DFT results

Rh2NiCu (space group Cm, monoclinic), ε_[100] = -1.5%, uniaxial by r2SCAN → density of states N(E) averaged over approximately EF ± 0.2 eV 1.302 states/eV per atom, mean carrier speed at the Fermi energy 2.172 10⁵ m/s
Th3Ge2 (space group P4/mbm) by PET-OMat-S (machine-learned potential) → V/N 26.7 Å3/atom; vs measured: volume 26.51 Å³/atom (diffraction)
MnHgVO4 (space group Cmcm, orthorhombic) by PBE+U → total magnetic moment per atom 0.00 μB/atom
YSc3As4 (space group R-3m, rhombohedral) by PBEsol → formation energy -1.44 eV per atom